DFT results

revPBE run on GaAl6P7 in R3m, +2% uniaxial strain along [1-100] finished: total energy per atom referenced to zero strain = 3.345 meV/atom, uniaxial tensile stress (negative in compression) = 2.495 GPa
DFT (PBEsol) run on SnSSe, 2D sheet (remark: doubtful) finished: IP = 6.1 eV
vdW-DF-cx run on PdAs2 in #139, -1.2% biaxial strain parallel to (001) finished: average volume per atom = 18 Å^3/atom [experimental value: unstrained PdAs2 (Pa-3): volume 17.87 Å³/atom (diffraction)]
DFT (PBE) run on ordered Hf0.75Zr0.25O2 in #38 finished: average volume per atom = 11 Å^3/atom
DFT (PBE) run on Sn3HfF10 in #47 finished: average volume per atom = 14 Å^3/atom
DFT (LDA) run on α-Sn in Fd-3m, at 3 GPa finished: unit cell dimension a = 6.354 angstrom, ρ = 6.147 g/cm³, average nearest-neighbor distance = 2.751 angstrom, shortest center-to-vertex distance in the Sn coordination polyhedron = 2.751 angstrom, maximum first-shell bond length around tin = 2.751 angstrom, volume strain εV = -5.582 % [experimental value: Sn (diamond structure, Fd-3m) at ambient pressure: a = 6.489 Å; Sn (grey, diamond, Fd-3m) at ambient pressure: density 5.75 g/cm³ (298 K)]
DFT (r2SCAN) run on PdTeSe in #156 (remark: doubtful: it includes the strain energy of another functional's geometry) finished: ΔEf = -0.3 eV/atom
DFT (PBEsol) run on ScGaZnO4 in Imma finished: average volume per atom = 11 Å^3/atom
PET-OMat-S (machine-learned potential) run on Si2N2O in #36, -1% strain applied along the [001] axis finished: total energy per atom referenced to zero strain = 1.134 meV/atom, uniaxial tensile stress (negative in compression) = -3.033 GPa
DFT (PBEsol) run on AlCu in #129 finished: ρ = 5.654 g/cm³, average nearest-neighbor distance = 2.516 angstrom, unit cell dimension a = 3.197 angstrom, lattice constant c = 5.202 angstrom, shortest Cu–X distance (X any atom) = 2.516 angstrom [experimental value: AlCu (body-centered orthorhombic): density 5.13 g/cm³]
optB88-vdW run on ordered MoS1.5Te0.5 in #44 (remark: doubtful: the gap is so narrow that the bands may be inverted) finished: directionally averaged hole effective mass (harmonic mean) = 2.267 m_e
DFT (LDA) run on ScIn2GaO6 in #187, at p = 2 GPa finished: theoretical band gap Eg = 1.6 eV
WC run on Ti2CdPb in #47 finished: density of states within about 0.2 eV of the Fermi energy = 0.831 states/eV per atom, avg. Fermi velocity vF = 3.121 10⁵ m/s, arithmetic mean of the Voigt and Reuss shear moduli = 48.09 GPa, Hill-averaged Young's modulus = 124.6 GPa, polycrystalline Poisson's ratio ν (Hill average) = 0.296, longitudinal sound speed in the polycrystalline material = 4.299 km/s
DFT (PBEsol) run on ordered NiGe0.5Si0.5 in #25 finished: unit cell dimension a = 3.161 angstrom, b = 3.212 angstrom, lattice constant c = 4.754 angstrom, ρ = 7.501 g/cm³, average nearest-neighbor distance = 2.343 angstrom, shortest center-to-vertex distance in the Ni coordination polyhedron = 2.312 angstrom
PET-MAD-S 1.6 (machine-learned potential) run on HfIr2NiSi4 in #6, +1.6% biaxial strain parallel to (010) finished: average volume per atom = 15 Å^3/atom
DFT (PBE) run on SnGePCl, 2D sheet, strained +0.75% along both in-plane axes finished: electron affinity χ = 4.4 eV
DFT (PBEsol) run on tausonite (SrTiO3) (remark: doubtful: it includes the strain energy of another functional's geometry) finished: energy relative to the P63/mmc phase = -46.63 meV/atom
SevenNet-l3i5 (machine-learned potential) run on LaTiY2O6 in #156 finished: second-order elastic constant C11 = 125.2 GPa, second-order elastic constant C12 = 215.9 GPa, second-order elastic constant C13 = 108.6 GPa, second-order elastic constant C33 = 149.8 GPa, second-order elastic constant C44 = 63.09 GPa
DFT (PBE) run on TaNbP2 in Imm2 finished: maximum first-shell bond length around tantalum = 2.547 angstrom
MACE-MPA-0 (machine-learned potential) run on ordered InAs0.5Sb0.5 in #156 (remark: without LO-TO splitting) finished: top zone-centre optical mode = 196 cm-1
DFT (PBE) run on TaNb2VO10 in #6, -2.4% strain applied along the [010] axis finished: maximum first-shell bond length around tantalum = 2.274 angstrom, mean transverse strain ε_trans = 0.786 %
PET-MAD-S 1.6 (machine-learned potential) run on wurtzite GaN in #186 finished: lowest zone-centre optic mode frequency (negative when imaginary) = 142.1 cm-1
DFT (r2SCAN) run on ScZrPt4 in #216 finished: density of states within about 0.2 eV of the Fermi energy = 0.664 states/eV per atom
HSE06@PBE run on La2Zr2O7 in #227 finished: theoretical minimum direct energy gap = 5.710 eV